Crystal  Space group  System  lab value  Functional  Remark  Result
ordered PbSe<sub>0.4</sub>Te<sub>0.6</sub>  C2/m  (010) face, 6.3 Å film  -  GGA-PBEsol  -  ionization potential 4.4 eV
Ge3N4  I-43d  neutral N interstitial, 28-atom cell  -  PBE0@PBE  -  calculated gap between filled and empty levels 2.101 eV; net spin moment of the cell 0.999 μB; largest spin moment on one atom 0.171 μB
TaC  P6<sub>3</sub>mc  P<sub>C</sub> (site 1 of 2), 1 in 16  -  GGA-PBEsol  -  density of states within about 0.4 eV of the Fermi level 0.438 states/eV per atom
ordered W<sub>0.5</sub>Mo<sub>0.5</sub>Se<sub>0.5</sub>S<sub>0.5</sub>Te  -  freestanding sheet  -  r²SCAN  doubtful  ionization potential 5.8 eV
NiAs-type CuSn  -  (10-10) face, 10.6 Å film  -  WC  doubtful: it includes the strain energy of another functional's geometry  surface energy 1.2 J/m2
Bi4Sb4Te11Se  Pm  -  -  PBE+D3(BJ)  -  energy of mixing from BiSbTe3 and BiSbSe3 in the C2/m structure 6.810 meV/atom
ordered Mg<sub>0.25</sub>Cd<sub>0.25</sub>Zn<sub>0.5</sub>S  Cm  (010) face, 9.8 Å film  -  HSE06  -  calculated smallest direct gap 3.555 eV
zincblende ZnS  F-43m  (110) face, 5.7 Å film  ionisation energy = 7.5 eV ((110) face, photoemission)  PBE0@PBE  -  ionization potential 7.2 eV
VHfGe  I4/mmm  (001) face, 7.2 Å film  -  GGA-PBE  -  density of states within about 0.2 eV of the Fermi level 0.750 states/eV per atom
ordered In<sub>0.4</sub>Ga<sub>0.6</sub>As  R3m  (11-20) face, 4.1 Å film  -  LDA  doubtful: it includes the strain energy of another functional's geometry  surface energy 0.6 J/m2
ordered Mg<sub>0.25</sub>Zn<sub>0.75</sub>O  Cm  -  Mg0.25Zn0.75O (alloy, wurtzite, P63mc): band gap = 3.8 eV (film, 300 K, optical absorption)  r²SCAN  -  calculated smallest direct gap 1.818 eV
NiAs-type CrSb  -  (11-20) face, 6.0 Å film  -  revPBE  -  density of states within about 0.4 eV of the Fermi level 0.619 states/eV per atom; spin polarisation near the Fermi level 21.64 %; largest spin moment on one atom 3.823 μB
ZrHf<sub>5</sub>  P-6m2  -  -  GGA-PBEsol  -  elastic constant C33 203.3 GPa; elastic constant C44 46.29 GPa
Ti2SiGe  P-6m2  As substituting for Ge, 25% As  -  GGA-PBEsol  doubtful: the average over energy may be far from the value at the Fermi level itself, and can even change the other way  density of states within about 0.4 eV of the Fermi level 0.627 states/eV per atom
Al<sub>2</sub>Mg  -  film, in (11-20) orientation,, about 7 Å thick ({110} on the underlying cubic axes)  -  LDA  -  work function 3.8 eV
Cs<sub>3</sub>As<sub>2</sub>I<sub>9</sub>  P-3m1  -  -  GGA-PBEsol  -  formation energy -1.2 eV/atom
VSSe  P6<sub>3</sub>mc  freestanding sheet, 1 layer  -  PW91  doubtful  calculated band gap 0.0 eV
Al<sub>2</sub>Ga<sub>3</sub>InN<sub>6</sub>  P3m1  H<sub>i</sub><sup>0</sup>, 36-atom cell, from the pure elements  -  WC  doubtful: it includes the strain energy of another functional's geometry  formation energy 1.3 eV
Ni<sub>2</sub>RuCo<sub>2</sub>Si<sub>10</sub>  Imm2  -  -  GGA-PBE  -  density of states within about 0.4 eV of the Fermi level 0.302 states/eV per atom; energy of mixing from Co3Ni2Si10 and Ru3Ni2Si10 in the Immm structure 5.016 meV/atom
KNi2Se2  I4/mmm  (100) surface, 5.8 Å film  -  GGA-PBEsol  -  mean distance to the nearest neighbour 2.473 Å; distance between the film's outermost nuclei 4.367 Å; shortest distance between two atoms 2.215 Å
ordered Ge<sub>0.5</sub>Sn<sub>0.5</sub>S<sub>0.5</sub>Se<sub>0.5</sub>  R3m  (11-20) face, 8.0 Å film  -  LDA  -  electron affinity 4.0 eV
rhombohedral GeSe  -  freestanding sheet, 1 layer  GeSe (orthorhombic (GeS-type, Pnma)): ionisation energy = 5.47 eV (photoemission)  LDA  doubtful  ionization potential 6.0 eV
BeGeAs<sub>2</sub>  R3m  (11-20) face, 3.8 Å film  -  PET-MAD-S 1.6 (machine-learned potential)  -  surface energy 0.7 J/m2
ordered Hf<sub>0.5</sub>Ti<sub>0.5</sub>O<sub>2</sub>  P-42<sub>1</sub>m  -  -  MACE-MPA-0 (machine-learned potential)  -  volume 12 Å³/atom